DFT results

| Crystal | Symmetry | Case | Functional | Remark | Result | lab value |
|---|---|---|---|---|---|---|
| Sc4In4N | P4/mmm, no. 123 | - | r2SCAN | - | formation enthalpy -0.86 eV/atom | - |
| Dy3Au3Sb4 | I-43d, no. 220 | - | r2SCAN | - | volume per atom 24.1 A^3/atom | - |
| Rb2PrSbSe4 | P21/m, no. 11 | - | r2SCAN+rVV10 | 4f moments left out | net magnetic moment μ 0.00 μB/atom | - |
| SiC2N2O6F6 | P-3m1, no. 164 | - | r2SCAN+rVV10 | - | net magnetic moment μ 0.00 μB/atom | - |
| Sc3AlB5 | P-62m, no. 189 | - | r2SCAN+rVV10 | - | formation enthalpy -0.67 eV/atom | - |
| FeAl | P4/mmm | - | r2SCAN | - | bulk elastic modulus 141 GPa | FeAl (Pm-3m): bulk modulus = 138 GPa (298 K, isothermal) |
| NaLi3Cu2Sn2 | R3m, no. 160 | - | r2SCAN, for the best-conducting or the mean polarisation | - | lowest plasmon resonance energy (max-conductivity or avg. polarization) 2.14 eV | - |
| Fe3PdAs8 | P2/m, no. 10 | - | r2SCAN+DMFT at 600 K with a fixed double counting | - | relative change in resistivity for a tenfold reduction in the assumed scattering rate 58 % | - |
| MgMnNiAl | F-43m, no. 216 | - | r2SCAN | - | formation enthalpy -0.19 eV/atom | - |
| NiPtRh2O6 | R3, no. 146 | - | r2SCAN+U | - | formation enthalpy -0.94 eV/atom | - |
| GeSi2 | I-4m2, no. 119 | - | r2SCAN+rVV10 | - | bulk elastic modulus 91 GPa | - |
| W2B | I4/m, no. 87 | spin polarization neglected | r2SCAN | - | formation enthalpy -0.27 eV/atom | W2B (tetragonal C16 CuAl2-type, I4/mcm): formation enthalpy = -65.3 kJ/mol (298 K) |
| KCuGeS3 | C2/c, no. 15 | - | r2SCAN | - | volume per atom 22.6 A^3/atom | - |
| Rb4NaLu3Ta2O12 | P21, no. 4 | - | r2SCANh, of the electrons alone, at long wavelengths | - | index of refraction 1.769; double refraction 0.152 | - |
| BeSnO3 | Cmcm, no. 63 | - | r2SCAN | - | bulk elastic modulus 175 GPa | - |
| Cu2Be4O5 | C2, no. 5 | - | r2SCAN+U | - | theoretical density 4.50 g/cm3; decomposition energy (negative if stable) 217 meV per atom | - |
| HfGeTe | P4/nmm | - | r2SCAN | - | shear modulus of elasticity 33 GPa; Young's modulus (Y) 78 GPa | - |
| MgAl2As2Te2S2 | R-3m, no. 166 | - | a learned potential, on a structure that the potential relaxed and DFT didn't | - | volume of the MLFF-optimized structure without DFT optimization 24.84 A^3/atom; E_f (MLIP energy and geometry, not DFT-relaxed) -0.800 eV/atom; ΔE_MLIP vs. competing phases (MLIP-relaxed, not DFT-relaxed) 58 meV per atom | - |
| TbB2C2 | P4/mbm, no. 127 | - | r2SCAN | - | volume per atom 10.3 A^3/atom | volume = 10.29 Å³/atom (diffraction) |
| Sr4Mg2B3C9O15N9 | R3, no. 146 | - | HSE06 | - | calculated direct band gap 5.91 eV; theoretical density 3.33 g/cm3 | - |
| In2Ti5O12 | C2/m | - | r2SCAN | - | theoretical density 4.55 g/cm3; decomposition energy (negative if stable) 66 meV per atom | - |
| Pd6SiSe2 | P-62m, no. 189 | spin-orbit: if heavy | r2SCAN | - | phonon-limited resistivity at room temperature along the most conductive direction (r2SCAN, with any spin-orbit correction) 82.64 μΩ-cm; r2SCAN electrical resistivity anisotropy ratio (max/min, including any SOC correction) 1.70; phonon contribution to the resistivity at 77 K from Ziman's formula with the r2SCAN functional and any spin-orbit coupling (SOC) correction 25.86 μΩ-cm; r2SCAN phonon-limited temperature coefficient of resistivity α at room temperature with any correction for spin-orbit coupling 0.341 % per K; r2SCAN Drude scattering time τ of electrons at room temperature, including any SOC correction 4.0 fs; Drude plasma frequency from r2SCAN, SOC-corrected where applicable 3.29 eV | - |
| BiS | Fm-3m, no. 225 | - | PBEsol | - | theoretical density 7.96 g/cm3; decomposition energy (negative if stable) 200 meV per atom; N(E_F) 0.75 per eV per atom | BiS (phase not stated): density = 7.7 g/cm³ |
| LiCuS | R-3m | - | r2SCAN+D4 | - | volume per atom 14.3 A^3/atom | - |